{"compound": "PbNbO3", "space_group": "Imma", "method": "r2SCAN", "magnetization M [μB/atom]": 0.00}
{"compound": "CuGaSe2", "space_group": "P-4m2, no. 115", "method": "HSE06", "magnetization M [μB/atom]": 0.00}
{"compound": "HoCo2Ge2", "space_group": "I4/mmm, no. 139", "method": "r2SCAN", "remark": "4f moments left out", "magnetization M [μB/atom]": 0.00, "experimental value": "saturation moment per atom 1.78 μB (in a saturating field, along c, 1.85 K, SQUID magnetization isotherm up to 70 kOe)"}
{"compound": "MgV2O5", "space_group": "Cmcm, no. 63", "method": "r2SCAN+rVV10", "magnetization M [μB/atom]": 0.00}
{"compound": "Sm2Si2O7", "space_group": "P21/c, no. 14", "method": "r2SCAN", "remark": "4f moments left out", "magnetization M [μB/atom]": 0.00}
{"compound": "Ba5Co5O14", "space_group": "P-3m1, no. 164", "method": "r2SCAN", "magnetization M [μB/atom]": 0.46}
{"compound": "Ge5Se6", "space_group": "C2/m, no. 12", "method": "r2SCAN+rVV10", "magnetization M [μB/atom]": 0.00}
{"compound": "Tm3CrO6", "space_group": "R-3, no. 148", "method": "r2SCAN", "remark": "4f moments left out; the magnetic order is undecided", "magnetization M [μB/atom]": 0.30}
{"compound": "Sc3SiS2", "space_group": "Immm, no. 71", "method": "r2SCAN", "magnetization M [μB/atom]": 0.00}
{"compound": "CoPt3O6", "space_group": "Cmmm, no. 65", "method": "r2SCAN+U", "magnetization M [μB/atom]": 0.00}
{"compound": "defect chalcopyrite ZnGa2S4", "method": "HSE06+D3", "magnetization M [μB/atom]": 0.00}
{"compound": "HfZr3O", "space_group": "Pm-3m", "method": "r2SCAN", "magnetization M [μB/atom]": 0.00}